Computed values

Within HSE06, BaSr3Ti4O12 [I4mm] is found to have a calculated Eg of 3.39 eV. Experimentally, Ba0.25Sr0.75TiO3 (alloy, Pm-3m) has a band gap of 3.4 eV (film, UV-vis spectrophotometry).
Within r2SCAN, La2LuGa4AlO12 [Ibca] is found to have a calculated Eg of 4.13 eV.
Within r²SCANh, Mg7Be8InS16 [P-4] is found to have a calculated Eg of 1.31 eV.
Within HSE06, BaBON [P21/c] is found to have a calculated Eg of 4.05 eV.
Hf2TaC3 [Immm] was studied in r2SCAN, where its calculated Eg equals 0.00 eV.
PmBO3 [Pnma] was studied in HSE06 (remark: 4f levels left out), where its calculated Eg equals 6.44 eV.
BaLaMgSbO6 [Pc] was studied in HSE06, where its calculated Eg equals 5.13 eV.
Within HSE06, GeSi2 [C2221] is found to have a calculated Eg of 2.10 eV.
olivine-type CaYGaO4 [Pnma] was studied in HSE06, where its calculated Eg equals 5.13 eV.
CuAlF4 [P21/c] was studied in HSE06, where its calculated Eg equals 3.91 eV.
ZnPa2O6 [P-31m] was studied in r²SCANh, where its calculated Eg equals 4.17 eV.
Cs2SrSnO4 [I-4] was studied in HSE06, where its calculated Eg equals 4.22 eV.
Ba12Sr4Ca7Mo8O45(BO3) [Cm] was studied in HSE06, where its calculated Eg equals 0.27 eV.
ZnGe2I6 [P-3m1] was studied in r2SCAN, where its calculated Eg equals 1.75 eV.
Within DD-r²SCANH with spin-orbit coupling, CsK7Si8 [Pa-3] is found to have a calculated Eg of 2.82 eV.
Within HSE06, CaCu2Te2 [P-3m1] is found to have a calculated Eg of 1.85 eV.